Computed values

## Ni-Al compound NiAl (R-3m, rhombohedral)
PBEsol results
density of states within about 0.2 eV of the Fermi energy: 0.396 states/eV per atom
mean Fermi velocity ⟨v_F⟩: 6.357 10⁵ m/s
direction-averaged ω_p: 6.342 eV
ħω_p,ab: 5.430 eV
ω_p ∥ c: 7.855 eV
directionally averaged resistivity–mean free path product: 9.142 10⁻¹⁶ Ω m²

## C2SiTa (P3m1, trigonal)
PBEsol results
softest optical mode frequency at q = 0 (negative if unstable): 140.2 cm^-1
e-ph resistivity at 300 K (I ∥ ab): 70.84 micro-ohm cm
ρ_ph(300 K) along c: 60.22 micro-ohm cm
electron-phonon coupling constant λ: 0.927
electron mean free path at 300 K: 2.380 nm

## 3R-CaSi2 (R-3m, rhombohedral), uniaxially strained by +2.4% along [1-100], zero transverse strain
PBEsol results
ρ(300 K): 33.3 micro-ohm cm
measured: unstrained CaSi2 (3-layer polytype, R-3m): resistivity = 33.2 μΩ cm (polycrystal, 273 K)

## hexagonal close-packed Ti, ε_biax = -0.8% in the (0001) plane
MEAM (force field) results
average volume per atom: 17.4 A^3/atom
measured: unstrained Ti (P63/mmc): volume = 17.64 Å³/atom (diffraction)

## cadmium mercury telluride (CdHgTe2) (P-4m2, tetragonal)
optB88-vdW results
average volume per atom: 37.2 A^3/atom

## K4HBr3 (Pm-3m)
PBEsol results
electron band mass: 0.78 m0

## 2H-SiC (P63mc), +3% biaxial strain in the (0001) plane
PBE results
strain energy: 31.71 meV per atom
average of the two in-plane principal stresses (tension taken as positive): 15.45 GPa

## rock-salt PbSe, uniaxially strained by -3% along [001], zero transverse strain
LDA results
strain energy: 12.66 meV per atom
σ_uniaxial (tensile > 0): -5.382 GPa